formula  symmetry  system  method  calculated band gap E_g [eV]  experiment
potassium lithium cadmium selenide (KLiCdSe2)  I-4m2  -  evGW0@r2SCAN  2.9  -
SnTe  R-3m  +0.75% biaxial strain in the (0001) plane  LDA (VWN)  0.0  unstrained SnTe (rock salt, Fm-3m): band gap 0.18 eV
rubidium scandium telluride (RbScTe2)  R-3m  -0.5% uniaxial deformation along [1-100]  DFT (PBEsol)  0.7  -
La3BiSe3  C2/m  -  HSE06 hybrid DFT  1.3  -
Ta2PtPd intermetallic  Cmmm  biaxially strained by +1.5% in the (001) plane  WC  0.0  -
CaCdAl4 intermetallic  F-43m  -  DFT-LDA  0.0  -
Sr2Mg3O5  Immm  -  AK13  3.7  -
Cu3Au-type CrPt3  -  biaxially strained by +0.75% in the (110) plane  HSE06 hybrid DFT  0.0  -
chalcopyrite BeSiN2  -  under 2.5 GPa pressure  DSH  5.7  -
magnesium lead tin selenide (MgPb2SnSe4)  C2/m  -  r2SCAN meta-GGA  0.6  -
Rh  P63/mmc  biaxially strained by -1% in the (0001) plane  HSE03  0.0  unstrained Rh (phase not stated): band gap 0 eV (a metal, no gap)
Sn2GeSi  Fmm2  (100)-plane biaxial strain: -1.5%, cell clamped out of plane  DFT-LDA  0.0  -
hafnium zirconium vanadium nitride (HfZrVN3)  P63mc  -  HSE06 hybrid DFT  0.0  -
Zr4Al intermetallic  I4/m  -  r2SCAN+D3(BJ)  0.0  -
CdMg3ZnS2Te3  Cm  -  HSE06 hybrid DFT  2.1  -
MgNi2AsP  Fmm2  -  DFT (PBEsol)  0.0  -